Calculated properties

Q: What does PBEsol give for Sn6Sb2TeSe3 (P-1)?
A: The density of states within about 0.4 eV of the Fermi energy is 0.488 states/eV per atom.

Task: estimate the PBEsol result for the (010) surface of In2ZrTe3 (C2/m) (6.4 Å film).
Answer: specific surface energy 0.64 J/m²

Q: What does HSE06 give for a Ca$_{3}$Ni$_{4}$In$_{4}$(0 0 1) slab (I$\bar{4}$3m) (11.5 Å film)?
A: The theoretical E$_{g}$ is 0.00 eV.

Q: What does r2SCAN+D3(BJ) give for SiSe2 (P21/c)?
A: The lattice constant a is 6.319 Å, the length of lattice vector b is 16.97 Å and the lattice parameter c is 6.176 Å.

Task: estimate the r2SCAN+rVV10 result for a HfSe(1 0 0) slab (I4$_{1}$md) (5.3 Å film).
Answer: specific surface energy 1.71 J/m²

Task: estimate the r²SCAN result for Mn$_{4}$RuCo$_{3}$ (Pmmm).
Answer: density of states within about 0.4 eV of the Fermi energy 0.813 states/eV per atom, spin polarization near the Fermi level 61.17 % and maximum site-projected spin moment 3.147 Bohr magnetons

Task: estimate the MACE-MPA-0 (machine-learned potential) result for Ti$_{3}$Ni$_{4}$Ge$_{4}$ (Immm).
Answer: formation energy per atom -0.57 eV per atom

Task: estimate the SCAN result for Al$_{2}$SSe$_{2}$ (Imm2).
Answer: CBM effective mass 0.38 mₑ

Q: What does PBEsol give for BaCrO$_{4}$ (barium chromate) (Cmcm)?
A: The atomic volume is 17.5 Å3/atom.
In experiments on BaCrO4 (Pnma), the volume is 15.38 Å³/atom (diffraction).

Q: What does optB88-vdW give for MoPd$_{8}$ (I4/mmm)?
A: The theoretical E$_{g}$ is 0.00 eV.

Task: estimate the LDA result for a CrB-type vanadium monoboride(1 0 0) slab (Cmcm) (7.5 Å film).
Answer: specific surface energy 5.03 J/m²

Task: estimate the r²SCAN result for CaRh$_{2}$Ge$_{2}$ (P4/nmm).
Answer: density of states within about 0.4 eV of the Fermi energy 0.446 states/eV per atom

Q: What does PET-OMat-S (machine-learned potential) give for RbCl$_{3}$ (P$\bar{1}$)?
A: The compression modulus is 3 GPa.

Task: estimate the PBEsol+DMFT result for a neutral Co-on-Ge antisite in Co2Ge (P4/nmm) (24-atom cell).
Answer: largest persistent d-electron local moment in the paramagnet 0.936 Bohr magnetons and max. instantaneous d moment 1.680 Bohr magnetons

Q: What does PET-OMat-S (machine-learned potential) give for InAlPSb (R3m)?
A: The formation energy per atom is -0.17 eV per atom.

Task: estimate the MS-PBEl result for neutral antisite Rh on the Sn sublattice (RhSn) (next to 5 Ca, 2 Pd, 1 Rh and 4 Sn) in Ca$_{2}$RhPdSn$_{4}$ (Amm2) (32-atom cell, from the pure elements) (remark: doubtful: it includes the strain energy of another functional's geometry).
Answer: formation energy 0.95 eV

Q: What does r2SCAN+D3(BJ) give for a neutral S vacancy (next to 2 Mo and 1 Re) in Mo₃ReS₆Se₂ (No. 25) (24-atom cell, from the pure elements)?
A: The formation energy is 2.16 eV.

Q: What does PBEsol give for SrIrZn$_{2}$ (P6$_{3}$/mmc)?
A: The lowest zone-centre optic mode frequency (negative when imaginary) is 35.31 cm⁻¹.

Q: What does TM give for a Ti$_{3}$Co$_{2}$Al$_{3}$(10$\bar{1}$0) slab (P$\bar{6}$2m) (11.6 Å film) (remark: doubtful: it includes the strain energy of another functional's geometry)?
A: The specific surface energy is 2.86 J/m².

Task: estimate the HSE06 result for the (100) surface of Ba2MgF6 (I4/mmm) (8.0 Å film).
Answer: theoretical E$_{g}$ (direct) 7.695 eV

Q: What does r2SCAN+D3(BJ)-ATM give for a neutral O monovacancy (VO) in Zr$_{5}$Ge$_{3}$O (P6$_{3}$/mcm) (36-atom cell)?
A: The density of states within about 0.4 eV of the Fermi energy is 0.420 states/eV per atom.

Task: estimate the HSE06 result for PdAg$_{2}$ (Pnma).
Answer: density of states within about 0.4 eV of the Fermi energy 0.229 states/eV per atom

Task: estimate the HSE06 result for B replacing O (BO) in Zr$_{6}$NO (P$\bar{3}$1c) (1 in 4).
Answer: substitution energy 5.28 eV

Q: What does r²SCAN give for La4ZnCd2HgSi4 (C2)?
A: The density of states within about 0.4 eV of the Fermi energy is 0.545 states/eV per atom.

Task: estimate the HSE06 result for the (100) surface of Y5SiSe4 (I4/m) (4.5 Å film).
Answer: work function 2.79 eV

Task: estimate the r2SCAN+rVV10 result for Cl replacing Te (ClTe) (site 1 of 6) in TiMo$_{3}$Se$_{2}$Te$_{6}$ (P3m1) (1 in 18).
Answer: substitution energy -0.02 eV

Task: estimate the r²SCAN result for Hf5Zn (P4/mmm).
Answer: density of states within about 0.4 eV of the Fermi energy 1.005 states/eV per atom

Q: What does r2SCAN+SOC give for Pd replacing Sb (PdSb) in Cu$_{3}$SbSe$_{4}$ (I$\bar{4}$2m) (1 in 4) (remark: doubtful: it includes the strain energy of another functional's geometry)?
A: The substitution energy is 0.33 eV.

Q: What does PBEsol give for Zn replacing Al (ZnAl) (9-fold site) in La$_{3}$Cu$_{2}$Al$_{3}$ (P2$_{1}$/m) (1 in 12)?
A: The substitution energy is 0.19 eV.

Task: estimate the PBEsol result for a LaSc$_{2}$Rh$_{9}$(1 0 0) slab (C2/m) (12.6 Å film).
Answer: theoretical E$_{g}$ 0.00 eV

Q: What does LDA give for the (101) surface of alpha-TeO2 (P41212) (4.1 Å film)?
A: The theoretical E$_{g}$ (direct) is 2.128 eV.
In the lab, bulk TeO2 (alpha-TeO2 (paratellurite), P41212) shows a smallest direct gap of 3.79 eV (powder, diffuse reflectance spectroscopy).

Q: What does WC give for Mo replacing Ti (MoTi) in perovskite YTiO$_{3}$ (Pnma) (1 in 8) (remark: doubtful: the moment doesn't fit the electron count, so bands are partly filled on this k-mesh)?
A: The net spin magnetic moment per cell is 8.752 Bohr magnetons and the maximum site-projected spin moment is 1.735 Bohr magnetons.